Computed values

* BeCd3S4 (space group #215): DFT (PBEsol) formation energy -0.70 eV/atom
* BeCu2SnSe4 (space group #39): DFT (PBEsol) (remark: doubtful: it relaxed to a cell whose proportions differ from the given one's by over 8%) formation energy -0.33 eV/atom
* TaMoW2 (space group #225): PET-MAD-S 1.6 (machine-learned potential) formation energy -0.04 eV/atom
* Ga5Al3N4Sb4 (space group R3m): SCAN+rVV10 (remark: doubtful: it includes the strain energy of another functional's geometry) formation energy -0.27 eV/atom
* Ag2CuRu2 (space group I4/mmm): r2SCAN meta-GGA formation energy 0.26 eV/atom
* BaBiN3 (space group #221): WC formation energy 0.79 eV/atom
* RuCu4Au4 (space group I4/mmm): r2SCAN meta-GGA formation energy 0.13 eV/atom
* Hg3ZnS3Te (space group Pm): r2SCAN meta-GGA formation energy -0.33 eV/atom
* BaAg2SiO3Se (space group #35): MACE-MPA-0+D3(BJ) (machine-learned potential) (remark: doubtful: it relaxed to a cell whose proportions differ from the given one's by over 8%) formation energy -1.62 eV/atom
* Pb2MgSSe2 (space group #107): HSE06 hybrid DFT (remark: doubtful: it includes the strain energy of another functional's geometry) formation energy -0.81 eV/atom
* Hf5Ga3 (space group #123): PET-OMat-S (machine-learned potential) (remark: doubtful: it relaxed to a cell whose proportions differ from the given one's by over 8%) formation energy -0.31 eV/atom [experimental value: Hf5Ga3 (P63/mcm): formation enthalpy -363.2 kJ/mol (298 K, direct synthesis calorimetry)]
* MnFe3Co3 (space group #42): r2SCAN+rVV10 (remark: doubtful: it includes the strain energy of another functional's geometry) formation energy -0.07 eV/atom
* Ca3La3As2PS3 (space group #8): PET-MAD-S 1.6 (machine-learned potential) formation energy -2.08 eV/atom
* LiYRhSb (space group #216): DFT (PBEsol) formation energy -0.87 eV/atom
* In7NAs3Bi3 (space group #160): MACE-MPA-0 (machine-learned potential) formation energy 0.07 eV/atom
* Y6P3As2Bi (space group #12): r2SCAN meta-GGA formation energy -1.71 eV/atom
* LaPtSn2Si (space group I4mm): r2SCAN meta-GGA formation energy -0.73 eV/atom
* Nb2Fe3Co (space group #194): DFT (PBEsol) formation energy -0.20 eV/atom
* Zr2WAl2 (space group #127): LDA+SOC formation energy -0.22 eV/atom
* Pb2SiGe2 (space group #160): DFT (PBEsol) formation energy 0.29 eV/atom
* Al2SnN (space group #194): SG4 formation energy -0.25 eV/atom
* AgGaSTe (space group #156): PET-OMAD-S (machine-learned potential) (remark: doubtful: it includes the strain energy of another functional's geometry) formation energy 0.05 eV/atom
* SrZrTeO6 (space group #149): N12 formation energy -2.34 eV/atom
* MgPd5Al4 (space group P4/mmm): HSE06 hybrid DFT (remark: doubtful: it includes the strain energy of another functional's geometry) formation energy -1.03 eV/atom
* MoGeO2 (space group #156): RPA@r2SCAN formation energy -1.16 eV/atom
* Co2Au2InSb (space group P-6m2): RPA@PBEsol (remark: doubtful: it includes the strain energy of another functional's geometry) formation energy 0.17 eV/atom
* Y2Cu4As5 (space group I4/mmm): r2SCAN meta-GGA formation energy -0.67 eV/atom
* Cs4AuH3 (space group #69): DFT (PBEsol) formation energy -0.16 eV/atom
* CsNaZn2P2 (space group #99): MACE-MPA-0 (machine-learned potential) formation energy -0.39 eV/atom
* SrCaLa2Ag2Se6 (space group Pm): DFT (PBEsol) formation energy -1.54 eV/atom
* BaAuSn (space group #47): r2SCAN meta-GGA (remark: doubtful: it includes the strain energy of another functional's geometry) formation energy -0.73 eV/atom
* SnSc2Se2Te2 (space group #5), C2 order: DFT-LDA (remark: doubtful: it includes the strain energy of another functional's geometry) formation energy -1.04 eV/atom